{"formula": "cubic perovskite AgF3Mg", "xc": "WC", "incompressibility [GPa]": 88}
{"formula": "CN3Ti8", "sg": "P2/m, monoclinic", "case": "+4.5% strain applied along the [010] axis", "xc": "GFN1-xTB (tight binding)", "remark": "doubtful: it relaxed to a cell whose proportions differ from the given one's by over 8%", "volume [Å^3/atom]": 12.6}
{"formula": "AlN2Sc", "sg": "R-3m, rhombohedral", "case": "-1% biaxial strain parallel to (11-20)", "xc": "DFT (PBE)", "remark": "doubtful", "electron effective mass [m0]": 0.36}
{"formula": "orthorhombic SiS2", "sg": "Ibam", "case": "at 4 GPa", "expt.": "SiS2 (Ibam) at ambient pressure: volume 24.96 Å³/atom (diffraction)", "xc": "PBE+D3(BJ)", "volume [Å^3/atom]": 20.0}
{"formula": "arsenic selenide", "sg": "R-3m, rhombohedral", "xc": "PBE+D3(BJ)", "lowest optical phonon frequency at Γ (imaginary shown as negative) [cm-1]": 67.60}
{"formula": "CsKSnCl6", "sg": "P4/nmm", "xc": "DFT (PBE)", "remark": "doubtful: it includes the strain energy of another functional's geometry", "total energy with respect to the F-43m-ordered phase [meV atom⁻¹]": -3.419}
{"formula": "Ge2Si3Sn", "sg": "P3m1, trigonal", "case": "-0.5% biaxial strain parallel to (0001)", "xc": "r2SCAN meta-GGA", "lowest optical phonon frequency at Γ (imaginary shown as negative) [cm-1]": 60.75}
{"formula": "AgAlCuPt", "sg": "Pmmm, orthorhombic", "xc": "PET-MAD-S 1.6 (machine-learned potential)", "volume [Å^3/atom]": 14.4}
{"formula": "Al3AsP2", "sg": "P3m1, trigonal", "xc": "DFT (PBEsol)", "volume [Å^3/atom]": 21.3}
{"formula": "HgMgS2", "sg": "P-4m2, tetragonal", "xc": "DFT-LDA", "computed minimum direct band gap [eV]": 0.967}
{"formula": "MgO3Zn2", "sg": "Imm2, orthorhombic", "case": "+1% strain applied along the [010] axis", "xc": "DFT (PBE)", "remark": "doubtful", "direction-averaged hole mass mh (harmonic mean) [m0]": 0.657}
{"formula": "AlN3Sc2", "sg": "Immm, orthorhombic", "case": "-0.5% strain applied along the [001] axis", "xc": "DFT (PBE)", "computed minimum direct band gap [eV]": 1.631}
{"formula": "iron monoaluminide", "sg": "Pm-3m, cubic", "expt.": "Young's modulus 263 GPa (ordered bcc)", "xc": "MACE-MPA-0 (machine-learned potential)", "G_VRH [GPa]": 90.32, "modulus of elasticity (Hill average) [GPa]": 223.0}
{"formula": "Al5Nb3", "sg": "Pmmm, orthorhombic", "case": "+1.5% biaxial strain parallel to (001)", "xc": "PET-OMat-S (machine-learned potential)", "strain energy Es [meV atom⁻¹]": 4.381, "average of the two in-plane principal stresses (tension taken as positive) [GPa]": 2.660}
{"formula": "BiPd", "sg": "P6_3/mmc, hexagonal", "xc": "DFT (PBEsol)", "remark": "without LO-TO splitting", "maximum zone-center phonon frequency (no LO-TO splitting) [cm-1]": 189}
{"formula": "CdHgS2", "sg": "R3m", "case": "+0.5% uniaxial strain along [11-20]", "xc": "HSE06@PBE", "computed E_gap [eV]": 0.96}
{"formula": "Cs2F4I2Pd", "sg": "C2/m, monoclinic", "case": "+1% strain applied along the [010] axis", "xc": "DFT (PBE)", "largest Pd–ligand distance in the first coordination shell [angstrom]": 1.984, "mean strain normal to the load axis [%]": -0.257}
{"formula": "Mn2SnV", "sg": "Fm-3m, cubic", "xc": "r2SCAN meta-GGA", "remark": "doubtful", "Debye temperature (elastic) [K]": 317.0}
{"formula": "Ge3Si", "sg": "P3m1", "xc": "r2SCAN meta-GGA", "computed minimum direct band gap [eV]": 0.351}
{"formula": "Ge3S2Se", "sg": "I4/mmm, tetragonal", "xc": "DFT (PBEsol)", "ΔHf [eV per atom]": -0.25}
{"formula": "iron platinum", "sg": "Pm-3m, cubic", "expt.": "FePt (chemically ordered): ordered moment 2.8 μB (for Fe, neutron diffraction)", "xc": "DFT (PBEsol)", "remark": "not the ground state", "density of electronic states g(E) within roughly 0.2 eV on either side of the Fermi level [states/eV per atom]": 1.383, "spin polarization near the Fermi level [%]": -81.71, "maximum local spin moment [Bohr magnetons]": 2.930}
{"formula": "CNTi2", "sg": "R-3m, rhombohedral", "case": "+4.5% strain applied along the [1-100] axis", "xc": "DFT (PBEsol)", "computed E_gap [eV]": 0.00}
{"formula": "AlIn5P6", "sg": "P3m1, trigonal", "xc": "DFT (PBE)", "volume [Å^3/atom]": 25.4}
{"formula": "Ga8Se7Te", "sg": "P3m1, trigonal", "case": "+1.5% strain applied along the [11-20] axis", "xc": "PBE+D3(BJ)", "a [angstrom]": 3.818, "cell length c [angstrom]": 31.87, "theoretical density [g/cm3]": 5.065, "mean distance to the closest neighbouring atom [angstrom]": 2.473, "min. Te–1NN distance [angstrom]": 2.611, "largest Te–ligand distance in the first coordination shell [angstrom]": 2.617}